Simulation summary

Cu2 In1 O4 Sc1 in C2/m, no. 12 by evGW0@r2SCAN → computed smallest direct gap 2.736 eV
As1 Mg4 N6 P1 in Cm, no. 8 by RS-DDH → computed smallest direct gap 5.662 eV
Cd1 Cs2 Te2 in Ibam, no. 72 by HSE06 → computed smallest direct gap 2.755 eV
CaZrN2 in R-3m, +0.5% biaxial strain in the (0001) plane by HSE06 → computed smallest direct gap 2.179 eV
Mg3 O4 Zn1 in Cmmm, no. 65, +3.6% (001) biaxial strain, out-of-plane dimension fixed by SCAN0 → computed smallest direct gap 5.916 eV
anatase hafnium oxide in I41/amd, no. 141 by LDA → computed smallest direct gap 4.500 eV [experimental value: HfO2 (monoclinic, P21/c): smallest direct gap 5.61 eV (powder, 300 K, diffuse reflectance)]
Rb4HgP2 in R-3m by BEEF-vdW → computed smallest direct gap 0.782 eV
F3 I1 Zn2 in Cm, no. 8 by DD-RSH-CAM → computed smallest direct gap 6.515 eV
K2SnBrI3 in Immm by HSE06 → computed smallest direct gap 1.239 eV
beta-aluminum titanate by B3LYP → computed smallest direct gap 5.267 eV
Cd1 Hg2 Te3 in I-4m2, no. 119 by HSE06 → computed smallest direct gap 0.374 eV
calcium fluoride in Fm-3m, no. 225, uniaxial strain ε = +0.75% along [110] by CAM-B3LYP → computed smallest direct gap 12.86 eV [experimental value: unstrained CaF2 (Fm-3m): smallest direct gap 12.1 eV (far-UV reflectance)]